DFT results

Within optB88-vdW, ordered W$_{0.5}$Mo$_{0.5}$S$_2$ [P$\bar{6}$m2] is found to have a mean atomic volume of 18.4 Å³/atom.
B$_6$N$_5$P [R32] (at 4 GPa) was studied in rev-vdW-DF2, where its mean atomic volume equals 9.4 Å³/atom.
IrCoGeSi [P2$_1$] was studied in PET-OMat-S (machine-learned potential), where its mean atomic volume equals 13.3 Å³/atom.
Within PBE, CsNaCd$_8$Bi$_6$ [Pmmm] (+1.5% (001) biaxial strain) is found to have a mean atomic volume of 33.8 Å³/atom.
VO$_2$(R) (+1% (001) biaxial strain) was studied in PET-OMAD-S (machine-learned potential), where its mean atomic volume equals 9.6 Å³/atom. When unstrained VO2 (P42/mnm) is measured, the volume is 9.77 Å³/atom (diffraction).
LiLaGeP$_2$ [Pmmm] was studied in PBEsol, where its mean atomic volume equals 18.8 Å³/atom.
NbAs [I4$_1$md] was studied in LDA, where its mean atomic volume equals 16.8 Å³/atom. In the lab, it shows a volume of 17.39 Å³/atom (diffraction).
SnSi$_5$Ge$_6$ [P3m1] (+3% (0001) biaxial strain) was studied in r2SCAN, where its mean atomic volume equals 23.7 Å³/atom.
Within PBEsol, BaSrTi$_2$O$_6$ [Amm2] (+0.5% axial strain in the [100] direction) is found to have a mean atomic volume of 12.3 Å³/atom.
CoSi [Pnma] was studied in PBE, where its mean atomic volume equals 11.7 Å³/atom.
Within PET-OMAD-S+D3(BJ) (machine-learned potential), InGaSSe [P$\bar{6}$m2] is found to have a mean atomic volume of 23.6 Å³/atom.
Within vdW-DF, Ta2NbCN2 [Cm] is found to have a mean atomic volume of 12.1 Å³/atom.
Within PET-OMat-S (machine-learned potential), CoCu [P$\bar{6}$m2] (+0.8% axial strain in the [11$\bar{2}$0] direction) is found to have a mean atomic volume of 11.4 Å³/atom.
InGa$_2$SbBi$_2$ [P3m1] was studied in vdW-DF-cx, where its mean atomic volume equals 33.8 Å³/atom.
Within PBEsol, Cs$_2$AuScCl$_6$ [P$\bar{3}$m1] is found to have a mean atomic volume of 28.4 Å³/atom.
NbCrCSi [R3m] (at 6 GPa) was studied in PET-OMat-S (machine-learned potential), where its mean atomic volume equals 12.3 Å³/atom.
Within PET-MAD-S 1.6 (machine-learned potential), In$_2$AlPAs$_2$ [Cm] (+1.6% axial strain in the [010] direction) is found to have a mean atomic volume of 25.7 Å³/atom.
ordered Sn$_{0.25}$Ge$_{0.75}$ [R3m] was studied in GFN1-xTB (tight binding), where its mean atomic volume equals 26.2 Å³/atom.
RbAgCl$_2$ [P$\bar{3}$m1] was studied in PBE, where its mean atomic volume equals 28.4 Å³/atom.
BeSiN2 [P3m1] was studied in PET-OMat-S (machine-learned potential), where its mean atomic volume equals 8.6 Å³/atom. In experiments on BeSiN2 (Pna21), the volume is 8.36 Å³/atom (diffraction).
ordered Ge$_{2.5}$Si$_{0.5}$N$_4$ [R$\bar{3}$m] was studied in PBE, where its mean atomic volume equals 9.9 Å³/atom.
Ti$_3$Co$_3$GeSi$_2$ [P$\bar{6}$2m] (+1% axial strain in the [1$\bar{1}$00] direction) was studied in PBE, where its mean atomic volume equals 13.3 Å³/atom.
TaVSe$_5$ [Pm] was studied in PBE+D3(BJ), where its mean atomic volume equals 25.4 Å³/atom.
Li$_2$TaNbO$_6$ [R$\bar{3}$] (+2.4% (0001) biaxial strain) was studied in LDA, where its mean atomic volume equals 10.6 Å³/atom.